Simulation summary

crystal	space group	case	functional	remark	result	observed
BaPd6Ge4	P-6m2, #187	Sn_Ge defect (9-fold site), 1 out of 12	r²SCAN	-	substitution energy 0.00 eV	-
MgPtIn(100) surface	I4mm, #107	15.6 Å slab	r²SCAN	-	work function 3.92 eV	-
ScGaO3(001) surface	C2/c, #15	10.6 Å slab	HISS	-	calculated smallest valence-to-conduction band gap at the same k-point 5.695 eV	-
RbUCuS3	Cmcm	Cl substituting for S (5-fold site), 1 in 18	LDA	doubtful: it includes the strain energy of another functional's geometry	substitution energy 0.17 eV	-
FeGa	R-3m, #166	In_Ga defect (site 1 of 3), 1 out of 13	PBEsol+DMFT	-	largest long-lived d-shell local moment in the paramagnetic state 1.941 μ_B; largest instantaneous d-shell magnetic moment 2.389 μ_B	-
CaLaPdCu	F-43m, #216	Ba_La defect, 1 out of 8	r2SCAN+SOC	-	density of states within about 0.4 eV of the Fermi energy 0.609 states/eV per atom	-
MgSc2Se	R-3m	-	PET-OMat-S (machine-learned potential)	-	C44 38.98 GPa; Hill-averaged Poisson ratio 0.251; longitudinal sound speed in the polycrystalline material 5.166 km/s; v_t (polycrystal) 2.978 km/s; θ_D^el 344.9 K	-
Sc5GeS4	I4/m	(100) surface, 8.2 Å film	r²SCAN	-	density of states within about 0.2 eV of the Fermi energy 0.448 states/eV per atom	-
BaRh2F12	P-1, #2	neutral V_F defect (site 5 of 6), 30-atom simulation cell	HSE06+D3(BJ)	-	calculated energy of the lowest unoccupied state relative to the highest occupied state 0.971 eV; net magnetic moment of the simulation cell (spin only) 7 μ_B; maximum local spin moment 1.128 μ_B	-
alpha-cristobalite silicon dioxide(001) surface	-	8.8 Å slab	HSE06	-	calculated smallest valence-to-conduction band gap at the same k-point 5.477 eV	bulk SiO2 (P42/mnm): optical gap 8.75 eV (single crystal, 290 K, optical absorption threshold)
Hf2WSi2(100) surface	P4/mbm, #127	13.2 Å slab	r2SCAN+rVV10+SOC	doubtful: it includes the strain energy of another functional's geometry	surface energy γ 3.04 J/m^2	-
V6CrGe	Pm-3, #200	-	LDA	-	density of states within about 0.4 eV of the Fermi energy 0.956 states/eV per atom	-
TaPt2Ni	Pmmn, #59	Ti_Ta defect, 1 out of 8	PBEsol	-	substitution energy -0.39 eV	-
face-centered cubic palladium	-	Ca_Pd defect, 1 out of 27	PBEsol	-	density of states within about 0.4 eV of the Fermi energy 1.560 states/eV per atom	-
Ga2Al(001) surface	P4/mmm, #123	18.4 Å slab	HSE06	doubtful	work function 4.24 eV	-
Ca2Rh3Ni	R-3m, #166	Co_Ni defect, 1 out of 4	PBEsol	-	substitution energy 0.54 eV	-
ordered Sn0.125Ge0.875	Imm2, #44	-	GFN1-xTB (tight binding)	-	density of states within about 0.4 eV of the Fermi energy 0.103 states/eV per atom	-
Tl2HgBr4	C2/m	-	PBEsol	-	average electron effective mass 0.50 m₀	-
Ca2AlSi	Amm2, #38	-	LDA	-	formation enthalpy -0.44 eV atom⁻¹	-
Ag7Cu2	R-3	(10-11) surface, 8.3 Å film	HISS	-	calculated bandgap energy 0.00 eV	-
ScPtCu(100) surface	I4mm, #107	8.4 Å slab	HSEsol	-	density of states within about 0.2 eV of the Fermi energy 0.292 states/eV per atom	-
AgCu5Zn4	P4/mmm, #123	Li_Ag defect, 1 out of 4	r2SCAN+D3(BJ)-ATM	-	density of states within about 0.4 eV of the Fermi energy 0.252 states/eV per atom	-
Sr5Au2Ga	Fmmm, #69	neutral V_Sr defect (9-fold site), 32-atom simulation cell	r2SCAN-L	-	density of states within about 0.4 eV of the Fermi energy 0.736 states/eV per atom	-
CoAg3Cu2	P3m1, #156	-	PBEsol	-	v_t (polycrystal) 2.145 km/s; θ_D^el 298.1 K	-